| crystal | space group | system | experiment | functional | remark | result |
|---|---|---|---|---|---|---|
| Cr$_{4}$MoCAs$_{4}$ | P3m1, no. 156 | - | - | PBEsol | - | volume 12.9 Å³/atom |
| rock-salt NaBr | Fm$\bar{3}$m, no. 225 | - | longitudinal speed of sound = 3.284 km/s (298 K), transverse speed of sound = 1.912 km/s (NaCl structure, polycrystal, derived from elastic constants and density, VRH average), Debye temperature = 225 K (from elastic constants at 4.2 K) | MACE-MPA-0 (machine-learned potential) | - | longitudinal speed of sound in a polycrystal 3.305 km/s; transverse speed of sound in a polycrystal 1.916 km/s; elastic Debye temperature 209.5 K |
| ScInAlN$_{3}$ | Cm, no. 8 | Cm order with 29% unlike pairs | - | LDA | - | mean electron effective mass 0.27 m_e |
| CaTiO$_{3}$ | Pm$\bar{3}$m, no. 221 | on the lattice of PbTiO3 | CaTiO3 (Pnma): band gap = 3.4 eV (n-type) | PBE | - | theoretical band gap 1.74 eV |
| MgZn$_{4}$S$_{5}$ | R3m, no. 160 | - | - | PBE | - | formation energy -0.92 eV/atom |
| In$_{3}$Ga$_{4}$As$_{3}$Sb$_{4}$ | R3m, no. 160 | +3% uniaxial strain along [0001] | - | PBE | - | lattice constant a 4.363 Å; lattice constant c 77.58 Å; density 5.202 g/cm³; mean distance to the nearest neighbour 2.652 Å; shortest distance from Ga to its first shell of neighbours 2.529 Å; longest distance from Ga to its first shell of neighbours 2.749 Å |
| Sr$_{2}$ZrNbO$_{6}$ | P4/mmm, no. 123 | - | - | SevenNet-l3i5 (machine-learned potential) | without LO-TO splitting | highest zone-center phonon frequency 662 cm-1 |
| ZrNbN$_{2}$ | Pmma, no. 51 | - | - | r²SCAN | - | theoretical band gap 0.00 eV |
| rock-salt KBr | Fm$\bar{3}$m, no. 225 | - | shear modulus = 7.86 GPa (NaCl structure, polycrystal, 298 K, Voigt-Reuss-Hill average of single-crystal constants, from single-crystal elastic constants), Young's modulus = 27 GPa, C11 = 35 GPa (single crystal, 298 K, adiabatic), C12 = 5.8 GPa (adiabatic), C44 = 5.05 GPa (adiabatic), Poisson's ratio = 0.283 (NaCl structure, polycrystal, 298 K, Voigt-Reuss-Hill average of single-crystal constants, from single-crystal elastic constants) | SevenNet-0 (machine-learned potential) | - | shear modulus (Hill average) 6.26 GPa; Young's modulus (Hill average) 14.38 GPa; elastic constant C11 20.14 GPa; elastic constant C12 0.15 GPa; elastic constant C44 4.54 GPa; Poisson's ratio (Hill average) 0.148 |
| NaLiTa$_{2}$O$_{6}$ | Cmmm, no. 65 | - | - | PBEsol | - | theoretical band gap 2.24 eV |
| Pb$_{2}$ZrTiO$_{6}$ | Pmm2, no. 25 | at 15 GPa | - | revTPSS | - | theoretical smallest direct gap 2.333 eV |
| InGaN2 | P3m1 | +1.5% uniaxial strain along [1-100] | In0.5Ga0.5N (alloy, wurtzite, P63mc): band gap = 1.75 eV (film, 295 K, optical absorption) | GW (G₀W₀@PBEsol) | - | theoretical smallest direct gap 0.932 eV |